1. DyO6PbSbSr in F-43m: SevenNet-0 (machine-learned potential) (remark: without LO-TO splitting) top zone-centre optical mode 776 1/cm
2. BiSbO4 in Cmmm: PET-OMat-S (machine-learned potential) (remark: without LO-TO splitting) top zone-centre optical mode 657 1/cm; vs experiment: BiSbO4 (C2/c): highest zone-centre phonon = 783 cm⁻¹ (powder, Raman)
3. TiSi (titanium monosilicide) in Cmmm: RPBE (remark: without LO-TO splitting) top zone-centre optical mode 344 1/cm
4. double perovskite Ba2NbO6Sc in Fm-3m: DFT (PBEsol) (remark: without LO-TO splitting) top zone-centre optical mode 794 1/cm